DFT results

[PET-OMat-S (machine-learned potential)] TiAuAl (P63/mmc), -1.5% biaxial strain in the (10-10) plane: average volume per atom = 16 Å³/atom
[N12] cubic V2Ti2O7 (Fd-3m, cubic): net magnetic moment μ = 0.4 Bohr magnetons per atom
[r²SCAN] monoclinic MnAu8Cu2 (C2/m, monoclinic): a-axis lattice constant = 14.33 angstrom, lattice parameter b = 4.075 angstrom, c-axis length = 6.466 angstrom, mass per unit volume = 16.27 g/cc, mean distance to the closest neighbouring atom = 2.733 angstrom, ∠(a, c) of the conventional cell = 108.1 deg
[HSE] orthorhombic PtZn7Ag (Fmm2, orthorhombic): DOS near EF (about ±0.2 eV) = 0.214 states/eV per atom
[GGA-PBEsol] HfZrO4 (P21/c): formation energy from the elements = -3.6 eV atom⁻¹
[GGA-PBEsol] trigonal Cd2SnSSe2 (P-3m1, trigonal): average volume per atom = 23 Å³/atom
[GGA-PBEsol] FeCo7 (P-6m2): polycrystalline transverse sound velocity = 3.364 km/s, Debye temperature ΘD from the average sound velocity = 511.8 K
[r²SCAN] ScCuS2O8 (C2/m) (remark: doubtful: two programs disagree under PBEsol): c-axis length = 7.541 angstrom
[GGA-PBEsol] tetragonal PtRu8 (I4/mmm, tetragonal): DOS near EF (about ±0.2 eV) = 1.039 states/eV per atom
[r²SCAN] B2 PdAl, +1% axial strain in the [111] direction: DOS near EF (about ±0.2 eV) = 0.299 states/eV per atom, mean Fermi speed = 10.99 10⁵ m/s, total energy per atom referenced to zero strain = 1.017 meV per atom, uniaxial stress (+ tensile, − compressive) = 2.300 GPa
[r²SCAN] monoclinic C4H6N10 (P2_1/c, monoclinic) (remark: doubtful: it includes the strain energy of another functional's geometry): formation energy from the elements = 0.0 eV atom⁻¹
[LDA] Sn7Ge4C (P3m1) (remark: doubtful: it includes the strain energy of another functional's geometry): formation energy from the elements = 0.4 eV atom⁻¹
[GGA-PBEsol] trigonal ordered CdS0.5Se0.5 (P3m1, trigonal): average volume per atom = 26 Å³/atom
[GW (G0W0@HSE06)] monoclinic MgGaF5 (C2/c, monoclinic), (100) biaxial strain, ε = -1.2%: calculated VBM–CBM gap = 10.7 eV
[GGA-PBEsol] hexagonal CaNi5 (P6/mmm, hexagonal): mass per unit volume = 7.013 g/cc, mean distance to the closest neighbouring atom = 2.460 angstrom, a-axis lattice constant = 4.849 angstrom, c-axis length = 3.879 angstrom, ⟨d⟩ from the Ca site to its 18 NNs = 3.003 angstrom [measured: density 6.61 g/cm³ (CaCu5 type, calculated from lattice parameters), a = 4.95, c = 3.936 Å (CaCu5 type)]
[r²SCAN] rhombohedral TaZr3SnO10 (R3m, rhombohedral): average volume per atom = 11 Å³/atom
[PET-OMat-S+D3(BJ) (machine-learned potential)] triclinic C10H10Cl2CdN6O2 (P-1, triclinic): average volume per atom = 11 Å³/atom
[WC] tetragonal Ti2TaCu (I4/mmm, tetragonal) (remark: doubtful: it includes the strain energy of another functional's geometry): formation energy from the elements = 0.0 eV atom⁻¹
[GGA-PBEsol] rhombohedral Y2CS (R-3m, rhombohedral): formation energy from the elements = -1.4 eV atom⁻¹
[optB88-vdW] B2 ruthenium aluminide (Pm-3m, cubic): DOS near EF (about ±0.2 eV) = 0.825 states/eV per atom, mean Fermi speed = 5.373 10⁵ m/s, isotropic shear modulus μ (Hill approximation) = 101.5 GPa, Young's modulus (Voigt–Reuss–Hill average) = 259.5 GPa, C11 = 304.1 GPa, C12 = 141.2 GPa [measured: shear modulus 106 GPa (polycrystal, experimental column of Table 8), Young's modulus 267 GPa]
[r2SCAN+rVV10] C10H14O4Pt (P-1), +1% biaxial strain in the (001) plane: longest center-to-vertex distance in the Pt coordination polyhedron = 1.987 angstrom, lattice strain Δd/d0 of the (001) planes = -0.662 %
[PBEsol+DMFT] monoclinic Ru5NiSi6 (C2/m, monoclinic): largest long-lived d-shell local moment in the paramagnetic state = 0.132 Bohr magnetons, maximum short-time (τ = 0) d-shell moment = 1.405 Bohr magnetons, quasiparticle mass renormalisation = 1.150
[r²SCAN] tetragonal Sr2VSe4 (I4/mmm, tetragonal): mass per unit volume = 4.856 g/cc, mean distance to the closest neighbouring atom = 2.659 angstrom, a-axis lattice constant = 4.764 angstrom, c-axis length = 16.33 angstrom, mean distance between the Se site and its first-shell neighbors = 2.485 angstrom
[EAM (force field)] cubic Ni3Ag (Pm-3m, cubic): longitudinal sound velocity vl (polycrystalline) = 4.324 km/s, polycrystalline transverse sound velocity = 2.006 km/s, Debye temperature ΘD from the average sound velocity = 287.2 K
[HSE] orthorhombic Mn3STe2 (Imm2, orthorhombic) (remark: not the ground state): net magnetic moment μ = 2.5 Bohr magnetons per atom
[HSE] Al8N4AsP3 (Cm): shortest N nearest-neighbour distance = 1.903 angstrom, longest center-to-vertex distance in the N coordination polyhedron = 2.027 angstrom
[r²SCAN] monoclinic AgAuCu4 (C2/m, monoclinic), -1.5% axial strain in the [010] direction: a-axis lattice constant = 11.58 angstrom, lattice parameter b = 3.622 angstrom, c-axis length = 7.729 angstrom, mass per unit volume = 11.45 g/cc, mean distance to the closest neighbouring atom = 2.584 angstrom, shortest Cu nearest-neighbour distance = 2.556 angstrom
[GGA-PBEsol] hexagonal SnMg2F6 (P-62m, hexagonal), +0.5% axial strain in the [0001] direction (remark: without LO-TO splitting): maximum zone-center phonon frequency (no LO-TO splitting) = 454 1/cm
[SevenNet-0 (machine-learned potential)] orthorhombic CaIrGaSn (Cmc2_1, orthorhombic), at 0.5 gigapascals: average volume per atom = 21 Å³/atom
[GGA-PBEsol] monoclinic Ge6SnSi3C6 (Pm, monoclinic), under biaxial strain of +2% in the (001) plane, other dimensions fixed (remark: doubtful: two programs disagree under PBEsol): total energy per atom referenced to zero strain = 12.26 meV per atom
[HSE] tetragonal FePt2 (I4_1/amd, tetragonal), magnetic ordering: ferromagnetic: DOS near EF (about ±0.4 eV) = 0.388 states/eV per atom, spin polarization P close to the Fermi level = -29.28 %, highest spin magnetic moment among all atomic sites = 3.626 Bohr magnetons
[SevenNet-0+D3(BJ) (machine-learned potential)] trigonal cesium hexafluororhenate(IV) (P-3m1, trigonal): isotropic shear modulus μ (Hill approximation) = 9.95 GPa, Young's modulus (Voigt–Reuss–Hill average) = 26.23 GPa, C11 = 37.55 GPa, C12 = 18.00 GPa, C13 = 15.84 GPa, C33 = 42.71 GPa